KGeP [R3m]; DFT-LDA; bulk modulus: 43 GPa
Pb3Sn2Se5 [R-3m]; HSE06 hybrid DFT; energy of formation: -0.5 eV/atom
SnSe2 [R-3m], at 4.5 GPa; vdW-DF-cx; volume: 24 Å³/atom; vs experiment: SnSe2 (P-3m1) at ambient pressure: volume = 25.74 Å³/atom (diffraction)
Ca3Cd [Pm-3m]; r2SCAN meta-GGA; lowest optical phonon at the zone centre (negative if imaginary): 66.83 cm⁻¹
TaNi5 [P-62m], -4.5% uniaxial strain along [0001]; optB86b-vdW; energy relative to the unstrained cell: 22.86 meV/atom; uniaxial stress, positive in tension: -14.04 GPa
BaNa2La [P4/mmm]; r2SCAN meta-GGA; lowest optical phonon at the zone centre (negative if imaginary): 27.27 cm⁻¹
NbIrAl2 [P4/mmm]; r2SCAN meta-GGA; lattice constant a: 2.936 Å; lattice constant c: 6.968 Å; density: 9.375 g/cm³; mean distance to the nearest neighbour: 2.644 Å
TiMoSi4C6 [Pmm2]; GGA-PBEsol; lowest optical phonon at the zone centre (negative if imaginary): 87.27 cm⁻¹